- BaSc$_{2}$(SeO$_{3}$)$_{4}$ [P$\bar{1}$, triclinic]: r2SCAN+rVV10 net magnetic moment μ 0.00 μB/atom
- CaAuSb [P6$_{3}$/mmc, hexagonal]: r2SCAN+rVV10 mean atomic volume 25.1 Å³ per atom [experiment: volume = 23.85 Å³/atom (diffraction)]
- BiInO3 [Pna21]: r²SCAN density 8.73 g/cc, E$_{hull}$ (compound itself excluded from the hull) 29 meV/atom, cohesive energy (E$_{coh}$) 4.18 eV atom⁻¹
- Ga2GeO5 [Pnnm]: the RPA on formation and cohesion (on r2SCAN's orbitals) cohesive energy in the random-phase approximation 4.73 eV atom⁻¹, RPA formation energy -2.03 eV atom⁻¹
- Cs$_{4}$InI$_{5}$ [I4, tetragonal]: r2SCAN+rVV10 computed band gap E$_{g}$ 3.22 eV
- rutile TiO$_{2}$: r2SCAN+U+rVV10 net magnetic moment μ 0.00 μB/atom
- CaAl$_{2}$Se$_{2}$S$_{2}$ [Cccm, orthorhombic]: r²SCAN formation energy from the elements -1.51 eV atom⁻¹
- Sr3Ru2O7 [I4/mmm]: r²SCAN bulk modulus 156 GPa
- Fe2Si [P-3m1]: r2SCAN with spin-orbit coupling in second variation orbital moment m$_{L}$ of the most magnetic atom calculated with r²SCAN 0.034 Bohr magnetons
- Zr2NiAl3 [R-3m]: isotropic Eliashberg theory in PBEsol superconducting T$_{c}$ within the isotropic approximation to Eliashberg theory 0.4 K
- AgZn$_{2}$AlTe$_{4}$ [I$\bar{4}$2m, tetragonal]: HSE06 computed E$_{g}$ (direct) 2.08 eV, bandgap calculated with spin–orbit coupling (SOC) 1.83 eV
- Co3ZnB2 [C2/m]: r²SCAN computed band gap E$_{g}$ 0.00 eV
- KAl3Si3O10(OH)2 [Cc]: r²SCAN density 2.82 g/cc, E$_{hull}$ (compound itself excluded from the hull) 8 meV/atom, cohesive energy (E$_{coh}$) 5.90 eV atom⁻¹ [experiment: KAl3Si3O10(OH)2 (muscovite, C2/c): density = 2.831 g/cm³ (298 K, X-ray diffraction)]
- Ca$_{2}$PF [P2/m, monoclinic]: r²SCAN density 2.18 g/cc, cohesive energy (E$_{coh}$) 4.37 eV atom⁻¹
- ErPbH(10$\bar{1}$0) surface [P$\bar{6}$m2, hexagonal]: r2SCAN+rVV10 surface energy per unit area 0.93 J m⁻²
- TiGa6 [P63/mmc], (10-10) surface: r²SCAN surface energy per unit area 0.76 J m⁻²
- CaNi$_{4}$In$_{6}$(10$\bar{1}$0) surface [P$\bar{6}$m2, hexagonal], spin-unpolarized: r²SCAN surface energy per unit area 0.94 J m⁻²
- CaZn$_{2}$N$_{2}$ [P$\bar{3}$m1, trigonal]: DD-r2SCANH with spin-orbit coupling bandgap difference (lowest direct − fundamental, DD-r2SCANH) 0.00 eV
- NiP$_{4}$ [P2$_{1}$/c, monoclinic]: derived from the RPA on formation and cohesion (on r2SCAN's orbitals) compound formation energy per phosphorus atom in the random phase approximation -0.24 eV
- Cs$_{2}$MoS$_{4}$ [Pnma, orthorhombic], wavelength: 405: HSE06 with independent particles HSE06 high-frequency dielectric constant in the independent-particle approximation 4.89
- TaSe2 [P-6m2]: vdW-DF3-opt2 net magnetic moment μ 0.00 μB/atom
- SrMg$_{2}$H$_{6}$ [P4/mmm, tetragonal]: r²SCAN bulk modulus 44 GPa
- Sr$_{3}$Zr$_{2}$O$_{7}$ [Cmcm, orthorhombic]: HSE06 computed E$_{g}$ (direct) 5.16 eV
- YC [C2/m]: optB86b-vdW density 4.71 g/cc, E$_{hull}$ (compound itself excluded from the hull) 89 meV/atom, density of states at the Fermi energy 0.66 per eV per atom
- PdInSb [P4$_{2}$/mmc, tetragonal]: r2SCAN+rVV10 density 8.47 g/cc, E$_{hull}$ (compound itself excluded from the hull) 45 meV/atom, cohesive energy (E$_{coh}$) 3.69 eV atom⁻¹, density of states at the Fermi energy 0.32 per eV per atom
- Al$_{5}$Si(1 3 1) surface [Cmmm, orthorhombic]: r²SCAN work function φ 4.16 eV
- La$_{2}$MgMnO$_{6}$(01$\bar{1}$5) surface [R$\bar{3}$, rhombohedral]: r²SCAN surface energy per unit area 1.59 J m⁻²
- C16H15N3 [P-1]: HSE06 computed band gap E$_{g}$ 3.07 eV
- ordered Mg$_{0.5}$Hg$_{0.5}$SiAs$_{2}$ [I$\bar{4}$, tetragonal]: G0W0 with spin-orbit coupling computed band gap E$_{g}$ 1.60 eV
- Zn$_{2}$VO$_{4}$(1 0 3) surface [P4$_{1}$22, tetragonal]: r²SCAN (remark: may be polar) surface energy per unit area 1.06 J m⁻²
- ordered In$_{0.5}$Al$_{0.5}$Sb [P$\bar{4}$m2, tetragonal]: HSE06 net magnetic moment μ 0.00 μB/atom
- BaSi6N8 [Imm2]: r²SCAN density 3.86 g/cc, E$_{hull}$ (compound itself excluded from the hull) -12 meV/atom, cohesive energy (E$_{coh}$) 5.88 eV atom⁻¹